First-principles data

DFT-HSE06 run on orthorhombic AsSCl (space group Pnma, #62) finished: computed minimum direct band gap = 2.54 eV
DFT-PBE run on hexagonal HfIr₂Be₃ (space group P6/mmm, #191) finished: net magnetic moment μ = 0.00 Bohr magnetons per atom
r2SCAN+U fit to orders, Monte Carlo run on monoclinic CoCrF₆ (space group P2₁/c, #14) finished: Néel temperature from energy mapping = 208 K
DFT-r2SCAN run on rhombohedral Tl₃In₃Se₂S₄ (space group R3̄m, #166) finished: atomic volume = 25.2 Å^3/atom
DFT-PBEsol run on double perovskite Ca₃WO₆, compare: structure finished: PBEsol band gap = 3.20 eV; vs measured: band gap = 3.6 eV (powder, diffuse reflectance)
r2SCAN+U run on LiCaFeF6 (space group P-31c), element: Li finished: binding energy averaged over all Li atoms in the crystal = 6.62 eV/atom, average voltage for full Li extraction = 6.62 V, (V_filled − V_empty)/V_empty for Li insertion = 0.5 %, decomposition energy after full lithium extraction (negative if stable) = 20 meV per atom, theoretical gravimetric energy density (Li-ion cathode) = 818 Wh/kg
DFT-r2SCAN run on KNi2Sn2 (space group I4/mmm) finished: net magnetic moment μ = 0.00 Bohr magnetons per atom
DFT-r2SCAN run on MgCdV2O6 (space group P21/m) finished: modulus of rigidity = 31 GPa, Young's modulus E = 86 GPa